Within PBE+U, EuCo6Si6 (space group #71) is found to have an enthalpy of formation of -0.44 eV/atom.
Within vdW-DF-cx, WN (space group #186) is found to have a D(E) averaged from about 0.2 eV below to about 0.2 eV above EF of 0.676 states/eV per atom.
LuIn3O6 (space group #8) (cell parameters taken from GaIn3O6) was studied in GGA-PBE, where its calculated minimum vertical band gap equals 1.788 eV.
Within SevenNet-0 (machine-learned potential), SnWO5 (space group I4mm) (at 5 GPa) is found to have a cell volume per atom of 18.3 Å³/atom.
Within r²SCAN, cubic MoC (space group Fm-3m) is found to have a cell volume per atom of 10.4 Å³/atom.
Fe3CoPt2 (space group #156) was studied in GGA-PBEsol (remark: doubtful: the run may have ended in a false, metastable or unconverged electronic or spin state), where its enthalpy of formation equals 0.11 eV/atom.
Within GGA-PBE, Y4HfZrO10 (space group #38) ((100) plane strained biaxially by +0.75%) is found to have a cell parameter a of 10.86 Å, a b-axis length of 4.148 Å, a cell length c of 11.31 Å, a D_calc of 5.120 g/cm3, a nearest-neighbor distance averaged over all atoms of 2.135 Å and a shortest Y nearest-neighbour distance of 2.206 Å.
A freestanding sheet of Sn3S2Se4 (under an in-plane biaxial strain of -0.8%) was studied in GGA-PBEsol (remark: doubtful), where its electron effective mass m* equals 0.32 m0.
Within SevenNet-l3i5 (machine-learned potential), Pd2NiSi6 (space group #71) is found to have a compression modulus of 140 GPa.
Within MACE-MPA-0 (machine-learned potential), AgMg3 (space group #194) is found to have an enthalpy of formation of -0.12 eV/atom.
Within rev-vdW-DF2, L12 LaPb3 (space group Pm-3m) is found to have a cell volume per atom of 31.3 Å³/atom. Measurements on it find a volume of 30.16 Å³/atom (diffraction).
AlB3N3P (space group #8) ((001) plane strained biaxially by +3%) was studied in GGA-PBEsol (remark: doubtful), where its hole effective mass (harmonic mean over directions) equals 0.418 m0.